Ba2HfTiRh2As4 (space group No. 21) by r²SCAN+SOC -> volume 22.9 Å^3/atom
α-tin monosulfide (space group No. 62) by LDA (remark: doubtful: it relaxed to a cell whose proportions differ from the given one's by over 8%) -> theoretical lowest direct band-gap energy E_dir 0.619 eV [lab value: smallest direct gap = 1.39 eV (alpha-SnS, orthorhombic Pnma, single crystal, 27 K, spectroscopic ellipsometry)]